{"formula": "monoclinic K2TiOS2", "sg": "P21/c, monoclinic", "xc": "r²SCAN+rVV10", "formation energy [eV per atom]": -2.0}
{"formula": "trigonal W8Mo3Te6S16", "sg": "P321, trigonal", "xc": "HSE06+D3", "net magnetic moment [μB per atom]": 0.0}
{"formula": "Ra3AlN3", "sg": "P63/m", "case": "temperature: 300, mass of: Al, mass: 69.7", "xc": "Boltzmann equation in r²SCAN, with Al's mass set to 69.7", "remark": "without scattering by electrons", "lattice thermal conductivity along b at 300 K by the Boltzmann equation in r2SCAN, with one element's mass changed [W/(m K)]": 1.52, "lattice thermal conductivity along c at 300 K by the Boltzmann equation in r2SCAN, with one element's mass changed [W/(m K)]": 3.37}
{"formula": "double perovskite Ca3WO6", "expt.": "band gap 3.6 eV (powder, diffuse reflectance)", "xc": "r²SCANh", "theoretical band gap [eV]": 4.5}